- CsLi3S2 in P-3m1, (0001) plane strained biaxially by +2%: r²SCAN volume per atom 32.2 Å³/atom
- NiAs-type scandium monotelluride, (0001) plane strained biaxially by +2%: GGA-PBEsol lowest zone-center optical phonon frequency (negative if imaginary) 119.5 cm⁻¹
- Sc2CrFeB4 in Pmmn: GGA-PBE largest atomic spin magnetic moment 0.000 μ_B
- Y2O3 in P-421c: r²SCAN (remark: doubtful) harmonic mean of the directional hole effective masses 3.774 mₑ
- Ni4GeSi3 in Pm: GGA-PBEsol volume per atom 12.1 Å³/atom
- MgGeSi2P4 in I-4: GGA-PBE E_f -0.16 eV per atom
- Hf2TiVN4 in Cmmm, (001) plane strained biaxially by +2%: MACE-MPA-0 (machine-learned potential) E_strained − E_unstrained 11.63 meV atom⁻¹, direction-averaged in-plane stress σ_ip (positive for tension) 8.563 GPa
- NiPt in Pm-3m, external pressure of 1.5 GPa: r²SCAN average DOS within approximately ±0.2 eV of the Fermi level 1.412 states/eV per atom, ⟨v_F⟩ 3.731 10⁵ m/s
- BiSbSe2Te in R3m: PET-OMAD-S+D3(BJ) (machine-learned potential) G_VRH 30.16 GPa, modulus of elasticity (Hill average) 76.36 GPa, elastic constant C11 91.56 GPa, elastic constant C12 31.97 GPa, elastic constant C13 40.32 GPa, elastic constant C33 80.67 GPa
- Hf3ZrO8 in C2/m: LAK volume per atom 12.8 Å³/atom
- lanthanum orthotantalate (LaTaO4) in P-4m2, external pressure of 4 GPa: PET-OMAD-S (machine-learned potential) volume per atom 12.2 Å³/atom; vs experiment: LaTaO4 (Cmc21) at ambient pressure: volume = 13.61 Å³/atom (diffraction)
- HfTiZr2S8 in C222, (100) plane strained biaxially by +3%: PET-OMat-S (machine-learned potential) volume per atom 24.2 Å³/atom
- L10 NiFe, uniaxial strain ε = +1.5% along [100]: LDA (VWN) average DOS within approximately ±0.2 eV of the Fermi level 0.704 states/eV per atom, ⟨v_F⟩ 4.197 10⁵ m/s, spin polarisation in the vicinity of the Fermi level -25.75 %, largest atomic spin magnetic moment 2.490 μ_B; vs experiment: unstrained Fe0.5Ni0.5 (alloy, Fm-3m): ordered moment = 2.54 μB (single crystal, for Fe, 300 K, disordered, neutron scattering)
- RuCo3NiSi10 in Cm: GFN1-xTB (tight binding) volume per atom 14.4 Å³/atom
- K4Na4SiGe3As8 in C2, (001) plane strained biaxially by -1.2%: PBEsol+D3 harmonic mean of the directional hole effective masses 1.320 mₑ
- SnGeSi2O8 in Immm: GGA-PBEsol transverse acoustic velocity v_T in polycrystalline form 5.014 km s⁻¹, Θ_D (elastic) 788.9 K
- LaZn2 in Imma, external pressure of 2 GPa: SevenNet-l3i5 (machine-learned potential) volume per atom 21.7 Å³/atom; vs experiment: LaZn2 (Imma) at ambient pressure: volume = 23.00 Å³/atom (diffraction)
- LaCu2 in P6/mmm, external pressure of 3 GPa: PET-OMat-S (machine-learned potential) lowest zone-center optical phonon frequency (negative if imaginary) 120.0 cm⁻¹
- Bi2Pd in I4/mmm, +2.4% biaxial strain in the (001) plane: PBE+D3(BJ) lowest zone-center optical phonon frequency (negative if imaginary) 43.65 cm⁻¹
- CSi9 in I-4: HSE06@PBE calculated electronic band gap 1.34 eV
- BaPbZr2O6 in I4mm, (001) plane strained biaxially by -1.6%: PET-OMAD-S (machine-learned potential) volume per atom 14.3 Å³/atom
- La2Sc2SnSi in I4mm, (001) plane strained biaxially by +0.5%: GGA-PBEsol average DOS within approximately ±0.2 eV of the Fermi level 1.375 states/eV per atom, E_strained − E_unstrained 0.422 meV atom⁻¹, direction-averaged in-plane stress σ_ip (positive for tension) 0.527 GPa
- Mo2S3Te in P3m1: HSE06@PBE calculated lowest direct bandgap 1.496 eV
- NaP2BiSe6 in P21: MACE-MPA-0 (machine-learned potential) volume per atom 27.2 Å³/atom
- Ca3PbF8 in P4/mmm, sheared by +3.6% between the [110] and [001] axes: GGA-PBE average nearest-neighbor distance ⟨d_NN⟩ 2.395 Å, shortest center-to-vertex distance in the F coordination polyhedron 2.382 Å, longest F bond length in the first coordination shell 2.833 Å
- body-centered cubic molybdenum, uniaxial strain ε = +2.4% along [111]: PW91 average DOS within approximately ±0.2 eV of the Fermi level 0.625 states/eV per atom, ⟨v_F⟩ 8.088 10⁵ m/s
- SnGe in P6_3/mmc: vdW-DF-C09 volume per atom 24.5 Å³/atom
- B2 AuZn in Pm-3m, -1% biaxial strain in the (001) plane: GGA-PBE average DOS within approximately ±0.2 eV of the Fermi level 0.244 states/eV per atom, ⟨v_F⟩ 14.52 10⁵ m/s, direction-averaged in-plane stress σ_ip (positive for tension) 0.020 GPa
- Mg2Co3Cu3C2 in P-4m2: MACE-MPA-0 (machine-learned potential) volume per atom 11.2 Å³/atom
- lead(II) titanate (PbTiO3) in P4mm, (001) plane strained biaxially by +2.4%: vdW-DF-C09 E_strained − E_unstrained 12.55 meV atom⁻¹, direction-averaged in-plane stress σ_ip (positive for tension) 6.880 GPa
- SnGe2SiO8 in P2: HSE06@PBE calculated electronic band gap 3.58 eV
- BePd in Pm-3m, with the lattice vectors of MnPd: GGA-PBE average DOS within approximately ±0.4 eV of the Fermi level 0.425 states/eV per atom, Drude plasma energy ħω_p averaged over directions 6.493 eV, ρ × λ (directional average) 8.626 10⁻¹⁶ Ω m²